DFT results

Experimentally, Fe3Pt (Pm-3m) has an ordered moment of 2.7 μB (for Fe). According to DFT-LDA, Fe₃Pt in R-3m has an average DOS within approximately ±0.2 eV of the Fermi level of 0.933 states/eV per atom, an average vF of 3.529 10⁵ m/s, a spin polarization near the Fermi level of -33.50 % and a largest atomic spin magnetic moment of 2.568 μB.
At the DFT (PBE) level, Ti2SiGe3 in C2 (+0.5% uniaxial strain along [001]) shows an average DOS within approximately ±0.2 eV of the Fermi level of 0.373 states/eV per atom, an energy relative to the unstrained structure of 0.223 meV per atom and a uniaxial stress σ (positive in tension) of 1.222 GPa.
At the revPBE level, Ta₂Nb₂C₂TeS in Pmm2 (uniaxially strained by +3% along [010]) shows an average DOS within approximately ±0.2 eV of the Fermi level of 0.304 states/eV per atom, an energy relative to the unstrained structure of 11.11 meV per atom and a uniaxial stress σ (positive in tension) of 7.941 GPa.
Experimentally, unstrained VPt3 (phase not stated) has an ordered moment of 1 μB (for V, 1.7 K, atomically ordered). According to DFT (PBE), D022 VPt3 in I4/mmm (-3% uniaxial strain along [110]) has an average DOS within approximately ±0.2 eV of the Fermi level of 0.868 states/eV per atom, an average vF of 3.413 10⁵ m/s, a spin polarization near the Fermi level of 26.32 % and a largest atomic spin magnetic moment of 0.626 μB.
According to DFT (PBEsol), LiCo2GaO4 in C2/m (+2% biaxial strain in the (001) plane) (remark: doubtful) has an average DOS within approximately ±0.2 eV of the Fermi level of 0.077 states/eV per atom.
At the r2SCAN meta-GGA level, omega-niobium in P6/mmm shows an average DOS within approximately ±0.2 eV of the Fermi level of 0.940 states/eV per atom and an average vF of 4.899 10⁵ m/s.
At the optB88-vdW level, AgNS₂ in Imm2 shows an average DOS within approximately ±0.2 eV of the Fermi level of 0.425 states/eV per atom and an average vF of 4.508 10⁵ m/s.
According to r2SCAN meta-GGA, Ni₂CuSn in Fm-3m has an average DOS within approximately ±0.2 eV of the Fermi level of 0.513 states/eV per atom and an average vF of 6.546 10⁵ m/s.
According to DFT (PBEsol), an atomically thin sheet of Ga₂PbGeI₂ has an average DOS within approximately ±0.2 eV of the Fermi level of 0.532 states/eV per atom.
At the WC level, VNbC₂ in P-6m2 (in the unit cell of TaNbC₂) shows an average DOS within approximately ±0.2 eV of the Fermi level of 0.660 states/eV per atom and an average vF of 3.900 10⁵ m/s.
At the DFT (PBEsol) level, Ni₃Au₃Sn₂ in Pm shows an average DOS within approximately ±0.2 eV of the Fermi level of 0.507 states/eV per atom.
At the DFT (PBE) level, WAg in Cmme shows an average DOS within approximately ±0.2 eV of the Fermi level of 0.485 states/eV per atom and an average vF of 5.674 10⁵ m/s.
At the DFT (PBE) level, HfZrNi2Si4 in Pm (+3% biaxial strain in the (001) plane, other dimensions held) shows an average DOS within approximately ±0.2 eV of the Fermi level of 0.316 states/eV per atom.
At the DFT (PBE) level, PdCo2NiO4 in P2/m (remark: doubtful) shows an average DOS within approximately ±0.2 eV of the Fermi level of 0.290 states/eV per atom.
According to DFT (PBE), IrPt₂NiSi₄ in Pm has an average DOS within approximately ±0.2 eV of the Fermi level of 0.248 states/eV per atom.
At the LAK level, ScNbAs₂Cl₂ in P-6m2 shows an average DOS within approximately ±0.2 eV of the Fermi level of 0.576 states/eV per atom.
At the DFT-LDA level, CdGa₂As₂ in Cmmm (under 6 GPa) (remark: doubtful) shows an average DOS within approximately ±0.2 eV of the Fermi level of 0.372 states/eV per atom.
At the r2SCAN+SOC level, WMoN₂ in Pmm2 (+1.5% uniaxial deformation along [100], cell otherwise fixed) shows an average DOS within approximately ±0.2 eV of the Fermi level of 0.531 states/eV per atom and an average vF of 5.209 10⁵ m/s.
At the r2SCAN+rVV10 level, HfZr₂N₃ in Immm shows an average DOS within approximately ±0.2 eV of the Fermi level of 0.304 states/eV per atom.
According to DFT (PBE), TiMoN in I4₁md (biaxial ε∥ = -0.8%, (001) plane) has an average DOS within approximately ±0.2 eV of the Fermi level of 0.902 states/eV per atom, an energy relative to the unstrained structure of 2.089 meV per atom and an average in-plane stress (tensile positive) of -3.123 GPa.
According to DFT (PBE), WMoN in R3m has an average DOS within approximately ±0.2 eV of the Fermi level of 0.565 states/eV per atom, an average vF of 3.883 10⁵ m/s, a free-carrier plasma energy averaged over all directions of 4.508 eV, a ħω_p,ab of 4.816 eV, a Drude plasma energy ħω_p along the c axis of 3.817 eV and a direction-averaged ρλ of 10.71 10⁻¹⁶ Ω m².
At the DFT (PBE) level, copper gallium diselenide in P6₃/mmc (biaxial ε∥ = +3%, (0001) plane) (remark: doubtful) shows an average DOS within approximately ±0.2 eV of the Fermi level of 0.035 states/eV per atom.
According to revPBE, cubic CaVO₃ has an average DOS within approximately ±0.2 eV of the Fermi level of 0.324 states/eV per atom and a spin polarization near the Fermi level of 13.29 %.
At the DFT (PBEsol) level, Hf₂MoN₃ in P-3m1 (in the unit cell of Ti₂MoN₃) shows an average DOS within approximately ±0.2 eV of the Fermi level of 0.361 states/eV per atom.
At the PBE+D3(BJ) level, TiCl2 in P-3m1 (at 1 GPa) shows an average DOS within approximately ±0.2 eV of the Fermi level of 0.652 states/eV per atom.
According to SCAN, W₂Mo in P-3m1 (biaxial ε∥ = +1.5%, (0001) plane) has an average DOS within approximately ±0.2 eV of the Fermi level of 0.457 states/eV per atom and an average vF of 8.238 10⁵ m/s.
According to DFT (PBEsol), SrCaRu₂O₆ in Amm2 (-3% uniaxial deformation along [010], cell otherwise fixed) has an average DOS within approximately ±0.2 eV of the Fermi level of 0.729 states/eV per atom, an energy relative to the unstrained structure of 13.75 meV per atom and a uniaxial stress σ (positive in tension) of -12.05 GPa.
At the rev-vdW-DF2 level, Ta₄WN₅ in P-6m2 shows an average DOS within approximately ±0.2 eV of the Fermi level of 0.243 states/eV per atom.
According to PBE+D3(BJ), NbMoSe2Te2 in P3m1 has an average DOS within approximately ±0.2 eV of the Fermi level of 0.582 states/eV per atom, a free-carrier plasma energy averaged over all directions of 1.583 eV, a ħω_p,ab of 1.932 eV, a Drude plasma energy ħω_p along the c axis of 0.239 eV, a direction-averaged ρλ of 35.98 10⁻¹⁶ Ω m² and a bulk resistivity × MFP, basal plane of 24.25 10⁻¹⁶ Ω m².
Measurements on Ag (Fm-3m) find a shear modulus of 30.3 GPa (293 K, isotropic aggregate), a Young's modulus of 82.7 GPa (293 K, isotropic aggregate), a C11 of 123 GPa and a C12 of 93.4 GPa (A1, single crystal, 298 K, adiabatic). According to DFT-LDA, silver has an average DOS within approximately ±0.2 eV of the Fermi level of 0.256 states/eV per atom, an average vF of 14.37 10⁵ m/s, an arithmetic mean of the Voigt and Reuss shear moduli of 38.19 GPa, a VRH Young's modulus of 105.0 GPa, a second-order elastic constant C11 of 166.0 GPa and a second-order elastic constant C12 of 125.3 GPa.
At the r2SCAN meta-GGA level, L10 PdZn (uniaxially strained by +1.6% along [001]) shows an average DOS within approximately ±0.2 eV of the Fermi level of 0.203 states/eV per atom, an average vF of 12.06 10⁵ m/s, an energy relative to the unstrained structure of 0.699 meV per atom and a uniaxial stress σ (positive in tension) of 0.986 GPa.
According to DFT-LDA, NiCuIn in P3m1 has an average DOS within approximately ±0.2 eV of the Fermi level of 0.448 states/eV per atom.